Calculated properties

arsenene/InSe heterobilayer by HSE06 with r²SCAN's spin-orbit shift => calculated band gap E$_g$ of InSe 2.39 eV, calculated band gap E$_g$ of arsenene 2.12 eV
R-3 CaSnF6(01-12) on Fm-3m Xe(111) by r²SCAN+rVV10 => interfacial work of separation 0.123 J/m2, shortest nearest-neighbour distance across the interface 3.29 Å, interfacial dipole shift -0.200 eV
film of monoclinic CaGa$_4$O$_7$(20$\bar{1}$) on hexagonal MoSe$_2$(0001) by r²SCAN+rVV10 with HSE06 band edges => valence band lineup (CaGa$_4$O$_7$ measured from MoSe$_2$) -1.61 eV, conduction band lineup (CaGa$_4$O$_7$ measured from MoSe$_2$) 1.47 eV
cubic PbTe(100) deposited on stannite Cu$_2$CdSnTe$_4$(001) by r²SCAN+rVV10 => interfacial work of separation 0.537 J/m2, shortest nearest-neighbour distance across the interface 2.79 Å, interfacial dipole shift -0.222 eV
film of trigonal GeO$_2$(10$\bar{1}$1) on cubic Lu$_2$O$_3$(100) by r²SCAN+rVV10 with HSE06 band edges => valence band lineup (GeO$_2$ measured from Lu$_2$O$_3$) -1.28 eV, conduction band lineup (GeO$_2$ measured from Lu$_2$O$_3$) -1.56 eV
orthorhombic LaRh(010) deposited on β′-NbRu(101) by r²SCAN+rVV10 => interfacial work of separation 2.58 J/m2, shortest nearest-neighbour distance across the interface 2.58 Å, contact potential difference -1.58 eV
amorphous HfSiO$_4$/InTi interface by r2SCAN (remark: a learned potential made the glass; this method failed a lab check: effective work function on HfO₂) => gate electrode EWF 4.13 eV
fcc Al(111) deposited on orthorhombic K$_2$PtS$_2$(001) by r²SCAN+rVV10 => shortest nearest-neighbour distance across the interface 3.48 Å, interfacial dipole shift 1.99 eV
MoN (P6$_3$/mmc) by r2SCAN => shear modulus of elasticity 227 GPa, Young's modulus E 567 GPa [experimental value: MoN (P63mc): shear modulus = 190 GPa (ultrasonic sound velocities)]
orthorhombic ThS$_2$(011) deposited on cubic Ge(110) by r²SCAN+rVV10 => interfacial work of separation 1.18 J/m2, shortest nearest-neighbour distance across the interface 2.37 Å, interfacial dipole shift -0.155 eV
body-centered tetragonal In(110) deposited on orthorhombic Ag$_2$BaSnS$_4$(001) by r²SCAN+rVV10 => shortest nearest-neighbour distance across the interface 2.73 Å, interfacial dipole shift -0.387 eV
tetragonal ZrO$_2$(100) deposited on cubic BaO(100), fit 2 by r²SCAN+rVV10 => interfacial work of separation 1.25 J/m2, shortest nearest-neighbour distance across the interface 2.06 Å, interfacial dipole shift 2.44 eV
Sc$_5$Co$_2$In$_4$ (Pbam) by r2SCAN => density 6.13 g/cm³, energy relative to competing phases 2 meV per atom, cohesion energy 4.05 eV/atom, electronic DOS g(E$_F$) 0.48 per eV per atom
rhombohedral LaCuO$_3$(10$\bar{1}$4) deposited on orthorhombic BaTiO$_3$(010) by r²SCAN+rVV10 => shortest nearest-neighbour distance across the interface 1.98 Å, interfacial dipole shift 0.179 eV
Nb$_{12}$Sn$_3$Sb (Pmmm) by r2SCAN => net spin moment 0.00 μ_B/atom
C2/m Ni3Sn4(001) on F-43m AlAs(100) by r²SCAN+rVV10 (remark: this method failed a lab check: work of separation) => interfacial work of separation 1.28 J/m2